Cu<sub>4</sub>ICl<sub>3</sub> (space group No. 215) was studied in DFT (PBEsol), where its V/N equals 20.2 Å3/atom.
A Ge-for-In substitution (GeIn) (site 2 of 3) in In<sub>5</sub>AlP<sub>6</sub> (space group No. 25) (1/10 substitution) was studied in HSE06 hybrid DFT (remark: doubtful: it includes the strain energy of another functional's geometry), where its ΔE<sub>sub</sub> equals 1.59 eV.
A neutral Ni vacancy (next to 4 Fe, 4 Ni and 4 Pt) in Fe2Pt3Ni3 (space group I4122) (32-atom cell) was studied in HSE06 hybrid DFT, where its D(E) averaged from about 0.4 eV below to about 0.4 eV above E<sub>F</sub> equals 0.236 states/eV per atom, its near-E<sub>F</sub> spin polarization equals -22.15 %, its net spin magnetization integrated over the cell equals 43.93 μB and its maximum atom-resolved spin moment equals 3.662 μB.
A Ga-for-Ge substitution (GaGe) in ZrPtGe (space group No. 186) (1/12 substitution) was studied in r2SCAN meta-GGA, where its ΔE<sub>sub</sub> equals -0.30 eV.
the Ca<sub>2</sub>LaIr(100) surface (space group No. 62) (film 3.8 angstroms in thickness) was studied in PET-MAD-S 1.6 (machine-learned potential), where its surface formation energy equals 0.74 J/m^2.
Within DFT (PBEsol), a Ni-for-Zn substitution (NiZn) in CaZn<sub>2</sub>Ga<sub>3</sub> (space group No. 191) (1/12 substitution) is found to have a D(E) averaged from about 0.4 eV below to about 0.4 eV above E<sub>F</sub> of 0.336 states/eV per atom.
Within PET-OMat-S (machine-learned potential), a S-for-Se substitution (SSe) (site 1 of 2) in Pd<sub>3</sub>CuSe<sub>6</sub> (space group No. 146) (1/24 substitution) is found to have a ΔE<sub>sub</sub> of 0.12 eV.
Within vdW-DF2, the Fe<sub>4</sub>CoAl<sub>2</sub>(0001) surface (space group No. 166) (film 17.3 angstroms in thickness) is found to have a D(E) averaged from about 0.2 eV below to about 0.2 eV above E<sub>F</sub> of 0.944 states/eV per atom, a near-E<sub>F</sub> spin polarization of -20.64 % and a maximum atom-resolved spin moment of 2.583 μB.
A neutral S vacancy (site 5 of 6) in Cd4Zn3S6Se (space group R3m) (42-atom cell, from the pure elements) was studied in optPBE-vdW (remark: doubtful: it includes the strain energy of another functional's geometry), where its formation enthalpy equals 3.58 eV.
Within r2SCAN meta-GGA, a C-for-N substitution (CN) (next to 4 Ti and 2 Zr) in HfZr<sub>2</sub>Ti<sub>3</sub>N<sub>6</sub> (space group No. 10) (1/12 substitution) is found to have a ΔE<sub>sub</sub> of 1.36 eV.
Within r2SCAN meta-GGA, a neutral C vacancy (next to 4 Al and 2 Hf) in HfAlC2 (space group P4/mmm) (32-atom cell) is found to have a D(E) averaged from about 0.4 eV below to about 0.4 eV above E<sub>F</sub> of 0.347 states/eV per atom.
Within r2SCAN+rVV10, SrCaAg2As2 (space group P-3m1) is found to have a V/N of 23.1 Å3/atom.
Within r2SCAN meta-GGA, the SrCrNiP<sub>2</sub>(100) surface (space group No. 119) (film 3.8 angstroms in thickness) is found to have a magnetic moment per atom of 0.60 Bohr magnetons per atom.
A Zn-for-Ag substitution (ZnAg) (next to 1 Ag and 11 Pt) in Pt<sub>13</sub>Ag<sub>3</sub> (space group No. 38) (1/6 substitution) was studied in HSE06 hybrid DFT, where its D(E) averaged from about 0.4 eV below to about 0.4 eV above E<sub>F</sub> equals 0.803 states/eV per atom.
Within HSE06 hybrid DFT, Zn substituting for Fe in FeAl3Si2 (space group Pbcn) (1 in 4) is found to have a D(E) averaged from about 0.4 eV below to about 0.4 eV above E<sub>F</sub> of 0.220 states/eV per atom.
Au5InGe (space group P4/mmm) was studied in SG4, where its D(E) averaged from about 0.4 eV below to about 0.4 eV above E<sub>F</sub> equals 0.323 states/eV per atom.
Within r2SCAN meta-GGA, the FrK<sub>2</sub>As(110) surface (space group No. 225) (film 11.7 angstroms in thickness) is found to have a surface formation energy of 0.26 J/m^2.
Within r2SCAN meta-GGA, the Ru<sub>2</sub>GeSn(110) surface (space group No. 123) (film 8.7 angstroms in thickness) is found to have a work function Φ of 4.67 eV.
the YZnSn<sub>2</sub>(100) surface (space group No. 129) (film 6.5 angstroms in thickness) was studied in DFT (PBEsol), where its surface formation energy equals 1.07 J/m^2.
O substituting for Si in C40 CrSi2 (space group P6222) (1 in 18) was studied in r2SCAN+rVV10, where its ΔE<sub>sub</sub> equals 1.57 eV.
SrCa<sub>5</sub>O<sub>6</sub> (space group No. 12) was studied in HSE06 hybrid DFT, where its formation enthalpy equals -2.98 eV/atom.
the Cd<sub>3</sub>STe<sub>2</sub>(11-20) surface (space group No. 156) (film 8.9 angstroms in thickness) was studied in HISS, where its calculated bandgap equals 2.52 eV.
Within r2SCAN+rVV10, a Zr-for-Hf substitution (ZrHf) in HfNi<sub>2</sub>Cu (space group No. 139) (1/8 substitution) is found to have a ΔE<sub>sub</sub> of 0.20 eV.
Br substituting for Cl in Cs2NaFeCl6 (space group I4/mmm) (1 in 18) was studied in HSE06 hybrid DFT, where its calculated widest DOS gap near the Fermi level E<sub>F</sub> equals 2.765 eV, its calculated occupied-unoccupied gap equals 2.765 eV, its net spin magnetization integrated over the cell equals 15 μB and its maximum atom-resolved spin moment equals 4.196 μB. When undoped Cs2NaFeCl6 (cubic ordered double perovskite, Fm-3m) is measured, the band gap is 2.48 eV (single crystal, 90 K, optical absorption).